| Formula | Symmetry | System | observed | Functional | Result |
|---|---|---|---|---|---|
| ordered Hf0.5Zr0.5N | P-3m1 | neutral hafnium-site vacancy, supercell of 32 atoms | - | DFT (r2SCAN) | DOS within ~0.4 eV of E_F 0.256 states/eV per atom |
| white tin (tin) | - | - | volume 27.05 Å³/atom (diffraction) | PET-OMAD-S (machine-learned potential) | volume 26.8 A^3/atom |
| wurtzite gallium phosphide | P6_3mc | (11-20) facet, 7.8 Å thick film | GaP (cubic, F-43m): electron affinity 4 eV | HSE06@PBE | conduction band minimum below the vacuum level 3.54 eV |
| Bi2InSbTeSe5 | Cm | - | - | PET-OMat-S+D3(BJ) (machine-learned potential) | compression modulus 34 GPa |